First-principles data

crystal  symmetry  case  measured  functional  remark  calculated band gap [eV]
sodium metagermanate  Cmc21  5 GPa  -  HSE06@PBE  -  5.2
ZrPb3  I4/mmm  -  -  DFT-PBEsol  -  0.0
Mg2PbGeO4  Cm  -  -  DFT (LDA)  doubtful: the cell isn't fully relaxed  1.1
Zn2SSe  P3m1  -  -  PBEsol0  -  3.0
orthorhombic magnesium germanium nitride  Pna21  (100) biaxial strain, ε_∥ = +3%, ε_⊥ = 0  MgGeN2 (Pna21): band gap = 4.28 eV (film, optical transmittance)  optB88-vdW  -  2.1
SnSiO4  Pnc2  shear strain of +2.25% between the [001] and [010] directions  -  PBE0  -  4.5
Mg3GeO4  Cm  +3% biaxial strain in the (010) plane  -  HSE06@PBE  -  2.8
Ge3S2Se4  -  sheet, constrained to the Sn3S2Se4 lattice  -  DFT-PBEsol  -  0.4
RbLi6BiO6  R-3m  -  -  PBE0@PBE  -  3.7
Ge2SiN4  P21/m  -  -  DFT-PBEsol  -  2.8
γ-silver sulfoiodide  -  -  Ag3SI (β, Pm-3m): optical gap = 1.11 eV (298 K, annealed, photoacoustic spectroscopy)  GW (G₀W₀@PBE)  -  1.0
Y2GaSn2Bi  Amm2  -  -  DFT-PBE  -  0.0
Ni4SiGe3  Cm  under uniaxial strain of -2.4% in the [100] direction  -  optB88-vdW  -  0.0
AgCuPdSn  R3m  constrained to the AgCuNiSn lattice  -  AM05  -  0.0
elemental selenium  P3121  (0001) in-plane biaxial strain of +0.75%  unstrained Se (grey (trigonal), P3121): band gap = 1.8 eV  PBE+D3(BJ)  -  0.5
RbO4I  F-43m  3 GPa  -  DFT-PBEsol  -  1.7